## Pt₃La₈Te₅ (space group R3̄m)
r2SCAN meta-GGA results
average volume per atom: 32.1 Å^3/atom

## VLiCs₂O₄ (space group I4̄)
r2SCAN meta-GGA results
average volume per atom: 18.0 Å^3/atom
experiment: VLiCs2O4 (Cmc21): volume = 19.02 Å³/atom (diffraction)